Within hybrid DFT (HSE06), LiVPtCd in No. 216 is found to have a computed electronic band gap of 0.78 eV. Within DFT (PBEsol), TaPt6Pb in No. 38 ((100)-plane biaxial strain: -0.5%) is found to have a computed electronic band gap of 0.00 eV. Within hybrid DFT (HSE06), YNbSe4 in I41/a (at 4 GPa) is found to have a computed electronic band gap of 1.06 eV. Ga2Al4N5As in No. 156 was studied in hybrid DFT (HSE06), where its computed electronic band gap equals 0.00 eV. Within DFT (PBEsol), Co5PdAl6 in No. 65 is found to have a computed electronic band gap of 0.00 eV. Within hybrid DFT (HSE06), TaSnSSe3 in No. 156 is found to have a computed electronic band gap of 0.00 eV. Experimentally, Ne (Fm-3m) has a band gap of 21.7 eV (exciton series limit in absorption and reflection). Within SCAN, Ne in No. 229 is found to have a computed electronic band gap of 13.03 eV. Within hybrid DFT (HSE06), TiAg2Al5 in No. 139 (cell parameters taken from TiCo2Al5) is found to have a computed electronic band gap of 0.00 eV. Li2CaAg2Sb2 in No. 166 was studied in DFT (r2SCAN), where its computed electronic band gap equals 0.00 eV. Within DFT (PBEsol), V2MnSn5Si in No. 5 ((001)-plane biaxial strain: +1.2%) (remark: doubtful) is found to have a computed electronic band gap of 0.00 eV. In the lab, Mg2Ge (Fm-3m) shows a band gap of 0.54 eV (antifluorite, 298 K). Within hybrid DFT (HSE06), cubic Mg2Ge is found to have a computed electronic band gap of 0.53 eV. TiZrPtS6 in No. 156 (P = 2 GPa) was studied in HSE06+D3(BJ), where its computed electronic band gap equals 0.61 eV. Within hybrid DFT (HSE06), PbSnTe2 in No. 2 (C2/m-ordered) is found to have a computed electronic band gap of 0.62 eV. Pb2Ca2SbBiSe in No. 107 was studied in HSE12, where its computed electronic band gap equals 0.89 eV. In the lab, unstrained NiMoO4 (C2/m) shows a band gap of 2.0 eV. Within hybrid DFT (HSE06), alpha-NiMoO4 ((001)-plane biaxial strain: +2.4%) is found to have a computed electronic band gap of 4.22 eV. Within WC, K2PbCl4 in No. 12 (cell parameters taken from Rb2PbCl4) is found to have a computed electronic band gap of 3.11 eV. CaPb2S3 in P-3m1 (on the lattice of CaSn2S3) was studied in HISS, where its computed electronic band gap equals 1.78 eV. C24H28N2O4 in C2/c (at 1 GPa) was studied in SCAN0, where its computed electronic band gap equals 3.10 eV. Within HSE03+SOC, Au3Ni4In2 in C2/m (+2% biaxial strain in the (001) plane, other dimensions held) is found to have a computed electronic band gap of 0.00 eV. Within GLLB-SC, Mg4S2SeTe in P3m1 (-2% biaxial strain in the (0001) plane) is found to have a computed electronic band gap of 2.94 eV. In the lab, unstrained Rh (Fm-3m) shows a band gap of 0 eV (a metal, no gap). Within OFR2, Rh in Fm-3m (+2% biaxial strain in the (110) plane) is found to have a computed electronic band gap of 0.00 eV. ordered Ta0.5Nb0.5S2 in No. 10 was studied in v2-sregTM, where its computed electronic band gap equals 0.00 eV. Within hybrid DFT (HSE06), Au3PdIn2 in No. 156 is found to have a computed electronic band gap of 0.00 eV. Sr2Mg2SiGe in Pmc21 was studied in B3LYP, where its computed electronic band gap equals 0.89 eV. ReF6 in No. 148 was studied in HSE06+D3(BJ), where its computed electronic band gap equals 1.85 eV. Within PBEsol+DMFT, Cr8Co in No. 139 (-2.4% strain applied along the [100] axis) is found to have a computed electronic band gap of 0.00 eV. Within hybrid DFT (HSE06), ordered Ga0.5Al0.5P0.5As0.5 in No. 25 (P = 3 GPa) is found to have a computed electronic band gap of 1.83 eV. Co5SnAs2 in No. 71 was studied in hybrid DFT (HSE06), where its computed electronic band gap equals 0.00 eV. Sr2Ag2MgO2Se2 in I4/mmm was studied in DFT-LDA, where its computed electronic band gap equals 0.76 eV. Within HISS, Fe3Ir4Si in No. 139 is found to have a computed electronic band gap of 0.00 eV. Within hybrid DFT (HSE06), MgZnSe2 in Pmn21 is found to have a computed electronic band gap of 2.95 eV. Pb3Be2S5 in No. 139 was studied in HISS+SOC, where its computed electronic band gap equals 0.54 eV.